Simulation summary

Q: What does HSE give for trigonal silicon phosphide in P-3m1, no. 164?
A: The volume is 23 Å³/atom.
As measured, SiP (Cmc21) has a volume of 20.64 Å³/atom (293 K, diffraction).

Q: What does r²SCAN give for Tl2SrO2 in P-3m1?
A: The volume is 21 Å³/atom.

Q: What does HSE give for orthorhombic silicon diphosphide in Pnma, no. 62?
A: The volume is 21 Å³/atom.
Experimentally, SiP2 (Pa-3) has a volume of 15.28 Å³/atom (diffraction).

Q: What does r²SCAN give for rhombohedral Ir4Pt in R-3m, no. 166?
A: The volume is 14 Å³/atom.

Task: estimate the r²SCAN result for Li2O2 in P21/c.
Answer: volume 9 Å³/atom
In the lab, Li2O2 (P63/mmc) shows a volume of 8.47 Å³/atom (diffraction).

Task: estimate the r²SCAN result for Li5Ag4Sb3 in P31m.
Answer: volume 19 Å³/atom

Q: What does HSE06+D3 give for cubic trifluorosulfonium tetrafluoroborate in P213, no. 198?
A: The volume is 15 Å³/atom.
When (SF3)(BF4) (Pnma) is measured, the volume is 13.77 Å³/atom (diffraction).

Task: estimate the r²SCAN result for tetragonal Be4Si in I4/m, no. 87.
Answer: volume 10 Å³/atom

Task: estimate the r2SCAN+rVV10 result for cubic IrBe4Al in F-43m, no. 216.
Answer: volume 9 Å³/atom

Task: estimate the r²SCAN result for Ba2LaAuO6 in R-3.
Answer: volume 16 Å³/atom

Q: What does r²SCAN give for tetragonal Ag2ZnTiTe4 in I-42m, no. 121?
A: The volume is 31 Å³/atom.

Task: estimate the r²SCAN result for rhombohedral Ba2PbSbO6 in R-3, no. 148.
Answer: volume 16 Å³/atom

Task: estimate the r2SCAN+rVV10 result for CaGa2Si2As2 in R-3m.
Answer: volume 22 Å³/atom

Q: What does r2SCANh give for Tl3InSb2Te2Se4 in P-3m1?
A: The volume is 30 Å³/atom.

Task: estimate the r²SCAN result for tetragonal KBe4As3 in P4/mmm, no. 123.
Answer: volume 17 Å³/atom

Q: What does r²SCAN give for trigonal ordered CuGa0.5Al0.5O2 in P-3m1, no. 164?
A: The volume is 10 Å³/atom.